{"compound": "WSi2O6", "space_group": "C2/c", "method": "PET-OMat-S (machine-learned potential)", "volume [Å^3/atom]": 12.7}
{"compound": "LaSi (lanthanum monosilicide)", "space_group": "Cmcm", "method": "MACE-MPA-0 (machine-learned potential)", "volume [Å^3/atom]": 25.3, "lab value": "LaSi (Pnma): volume 25.16 Å³/atom (diffraction)"}
{"compound": "Rb5KMo2Se8", "space_group": "P-42m", "method": "MACE-MPA-0 (machine-learned potential)", "volume [Å^3/atom]": 36.2}
{"compound": "Cr3Rh5", "space_group": "Amm2", "method": "SevenNet-l3i5 (machine-learned potential)", "volume [Å^3/atom]": 13.4}
{"compound": "Mg4Au3In", "space_group": "R-3m", "method": "PET-OMat-S (machine-learned potential)", "volume [Å^3/atom]": 19.1}
{"compound": "Pb4SeTe3", "space_group": "P-1", "method": "DFT (LDA)", "volume [Å^3/atom]": 30.7}
{"compound": "CuNi2Ag3Al2", "space_group": "Pmm2", "method": "DFT (PBEsol)", "volume [Å^3/atom]": 13.7}
{"compound": "Ir3Pt", "space_group": "I4/mmm", "method": "PET-MAD-S 1.6 (machine-learned potential)", "volume [Å^3/atom]": 14.5}